rhombohedral RbYO2 [R-3m, #166], shear strain of +1.12% between the [11-20] and [1-100] directions
functional: LDA
calculated Eg: 3.35 eV

rhombohedral Ga3AlBAs5 [R3m, #160], lattice parameters set to Ga3AlBP5 values
functional: r²SCAN+SOC
calculated Eg: 0.43 eV

tetragonal Ca2RuZnO6 [I4/m, #87]
functional: r2SCAN
calculated Eg: 0.00 eV

CoRu5Sn6 [C2/m], +2.4% biaxial strain in the (001) plane
functional: PBEsol
cell volume per atom: 19.3 Å³ per atom

rhombohedral SrZrO3 (strontium zirconium oxide) [R-3, #148]
functional: PBEsol
GH: 50.87 GPa
E_Hill: 134.2 GPa
elastic modulus C11: 234.2 GPa
elastic modulus C12: 122.3 GPa
elastic modulus C13: 71.89 GPa
observed: SrZrO3 (perovskite, Pnma): Young's modulus 169.5 GPa (ceramic, pressureless sintered, nanoindentation)

hexagonal YGa2 [P6/mmm, #191]
functional: HSE06
cell volume per atom: 21.0 Å³ per atom
observed: volume 21.05 Å³/atom (diffraction)

RuAg4Cu5 [P3m1]
functional: LDA
calculated Eg: 0.00 eV

Mg3S2Te [P-3m1], -3% uniaxial strain along [11-20]
functional: TASK
calculated Eg: 1.58 eV

tetragonal Ca2HfTiO6 [I4/m, #87], [100] axis strained uniaxially by +0.8%
functional: HSE06
calculated Eg: 4.57 eV

tetragonal TiTa2Mo5 [I4/mmm, #139]
functional: PET-MAD-S 1.6 (machine-learned potential)
remark: without LO-TO splitting
ω_max(Γ): 262 cm^-1

monoclinic In2Ga4AsPSb4 [Cm, #8]
functional: PBEsol
formation energy per atom: -0.08 eV per atom

orthorhombic Sb2TeO6 [Aea2, #41]
functional: DSH
photon energy at which the absorption coefficient reaches 10 μm⁻¹: 4.028 eV
optical reflectivity at a wavelength of 589 nm: 15.03 %
refractive index at a wavelength of 589 nm: 2.266
extinction coefficient κ (λ = 589 nm): 0.001
refractive index at a wavelength of 193 nm: 2.473
extinction coefficient κ (λ = 193 nm): 1.045

tetragonal Co8Pt [I4/mmm, #139], lattice parameters set to Co8Ni values
functional: MACE-MPA-0 (machine-learned potential)
B0: 306 GPa

Mn2Pd4InSn [R-3m], spins ferromagnetic
functional: PBEsol
lattice parameter a: 4.466 Å
length of lattice vector c: 21.87 Å
volumetric mass density: 10.14 g cm⁻³
average nearest-neighbor distance: 2.723 Å

MgGa2Te4 [Aem2]
functional: HLE16
remark: doubtful
effective mass of electrons: 0.30 m₀

Y3Si [R-3m]
functional: SG4
cell volume per atom: 28.0 Å³ per atom

tetragonal Sc4HfTaCo6 [I4/mmm, #139]
functional: PBEsol
speed of sound (shear waves, polycrystal): 2.714 km s⁻¹
θD from elastic constants: 368.9 K

CsCl-type caesium bromide [Pm-3m, #221]
functional: GW (G₀W₀@r²SCAN)
calculated lowest direct bandgap: 6.977 eV
observed: band gap 7.3 eV

VIr4Ni3 [I4/mmm]
functional: PET-OMat-S (machine-learned potential)
GH: 131.2 GPa
E_Hill: 338.1 GPa
elastic modulus C11: 410.6 GPa
elastic modulus C12: 196.9 GPa
elastic modulus C13: 208.7 GPa
elastic modulus C33: 354.5 GPa

half-Heusler YNiBi [F-43m, #216], +2% biaxial strain parallel to (001)
functional: optB88-vdW
lowest optical phonon frequency at Γ (imaginary shown as negative): 137.4 cm^-1

trigonal Zn2MnO3 [P-3m1, #164]
functional: rigid-ion Morse (force field)
GH: 96.78 GPa
E_Hill: 243.0 GPa
elastic modulus C11: 294.9 GPa
elastic modulus C12: 105.4 GPa
elastic modulus C13: 95.70 GPa
elastic modulus C33: 307.9 GPa

tetragonal NiPdAuZn3 [I4/mmm, #139], -1.5% biaxial strain parallel to (110)
functional: HSE06
DOS within ~0.4 eV of EF: 0.238 states/eV per atom
elastic strain energy: 3.104 meV/atom
average in-plane stress (tensile positive): -2.375 GPa

tetragonal Pb2SnZn2Se5 [I4mm, #107]
functional: r2SCAN
calculated Eg: 0.23 eV

Sn2PtS6, two-dimensional (2D) nanosheet
functional: HSE06
electron affinity: 4.58 eV